| formula | space group | system | theory | remark | volume [Å³/atom] | experiment |
|---|---|---|---|---|---|---|
| 14H-SiC | P3m1 | +1.5% biaxial strain in the (10-10) plane | CHGNet 0.3.0 (machine-learned potential) | - | 10.6 | unstrained SiC (P3m1): volume 10.35 Å³/atom (diffraction) |
| L12 Pt3Sn | Pm-3m | at 6 GPa | DFT (r2SCAN) | - | 16.0 | Pt3Sn (Pm-3m) at ambient pressure: volume 16.00 Å³/atom (diffraction) |
| B5As2Sb3 | R3m | - | PET-OMat-S (machine-learned potential) | - | 16.6 | - |
| B2 NiAl | Pm-3m | -0.5% biaxial strain in the (001) plane | MEAM (force field) | - | 11.9 | unstrained NiAl (Pm-3m): volume 11.96 Å³/atom (diffraction) |
| Ga3Al3NAs5 | Pm, #6 | under uniaxial strain of +1.2% in the [001] direction | GFN1-xTB (tight binding) | - | 20.7 | - |
| Cu-Al compound CuAl | Pm-3m, #221 | - | PET-MAD-S 1.6 (machine-learned potential) | - | 12.9 | CuAl (C2/m): volume 14.03 Å³/atom (diffraction) |
| Mg3Al2N4 | C2/c | -1.5% uniaxial strain along [001] | PBE+D3(BJ) | - | 10.6 | - |
| NbW3Se4Te4 | Pm, #6 | - | PBE+D3(BJ) | - | 22.3 | - |
| europium tin nitride (EuSnN2) | P3m1, #156 | -1% (10-10) biaxial strain | DFT (PBE) | - | 18.2 | - |
| Na2NbOsO6 | R-3 | - | CHGNet 0.3.0 (machine-learned potential) | - | 11.9 | - |
| Cu2ZnGeTe4 | I-42m | +1.5% uniaxial strain along [001] | DFT (PBEsol) | - | 26.7 | - |
| wurtzite GaN | - | under uniaxial strain of +2.4% in the [1-100] direction | PET-OMAD-S (machine-learned potential) | - | 11.5 | unstrained GaN (P63mc): volume 11.52 Å³/atom (diffraction) |
| chalcopyrite MgSiN2 | - | -3.6% (001) biaxial strain | DFT (PBEsol) | - | 10.4 | - |
| TiSiO4 | I-4 | +0.5% biaxial strain in the (110) plane | PET-OMat-S (machine-learned potential) | - | 21.0 | - |
| Sn2SSe3 | P3m1, #156 | - | PBE+D3(BJ) | - | 24.8 | - |
| cadmium zinc sulfide (CdZn4S5) | P3m1, #156 | -2% (0001) biaxial strain | DFT (PBEsol) | - | 19.7 | - |
| nickel phosphide (Ni2P) | P-62m, #189 | - | MACE-MPA-0 (machine-learned potential) | - | 11.1 | volume 11.17 Å³/atom (diffraction) |
| rock-salt ScC | Fm-3m, #225 | - | DFT (PBEsol) | - | 12.5 | - |
| niobium ruthenium oxide (NbRu3O8) | Cmmm, #65 | +2% (100) biaxial strain | SevenNet-l3i5 (machine-learned potential) | - | 11.5 | - |
| strontium aluminum titanium oxide (SrAl2TiO6) | P4/mmm, #123 | - | MACE-MPA-0 (machine-learned potential) | - | 10.1 | - |
| praseodymium copper sulfide (Pr2CuS4) | I4/mmm, #139 | - | MACE-MPA-0 (machine-learned potential) | - | 21.6 | - |
| Pb5Sn5S6Te4 | Cm, #8 | +2.4% (100) biaxial strain | DFT (PBEsol) | - | 29.2 | - |
| tantalum niobium phosphide (TaNb3P4) | Cmmm, #65 | - | PET-MAD-S 1.6 (machine-learned potential) | doubtful: it relaxed to a cell whose proportions differ from the given one's by over 8% | 16.2 | - |
| hcp Cr | - | - | RPBE | - | 12.1 | Cr (Im-3m): volume 11.99 Å³/atom (diffraction) |
| Au-Cu compound Au2Cu | P63/mmc, #194 | - | PBE+D4 | - | 15.6 | - |
| barium tin lead oxide (Ba2SnPbO6) | P4/mmm, #123 | P = 12 GPa | DFT (PBEsol) | - | 13.8 | - |
| barium iron chromium oxide (Ba5Fe2Cr3O14) | Cm, #8 | - | PBE+U | - | 14.7 | - |
| HfNbC2 | P4/mmm | - | r2SCAN+rVV10 | - | 11.7 | - |
| ZrMo3N4 | P-3m1 | P3m1 order with 12% unlike pairs | PET-MAD-S 1.6 (machine-learned potential) | - | 10.6 | - |
| AgBi2S3Br | P21/m, #11 | under uniaxial strain of +2.4% in the [100] direction | DFT (PBEsol) | - | 23.5 | - |
| In6P5As | C222, #21 | +2.4% (001) biaxial strain | DFT (r2SCAN) | - | 26.7 | - |
| GeSiO4 | I41md, #109 | under uniaxial strain of -0.5% in the [110] direction | rigid-ion Morse (force field) | - | 8.9 | - |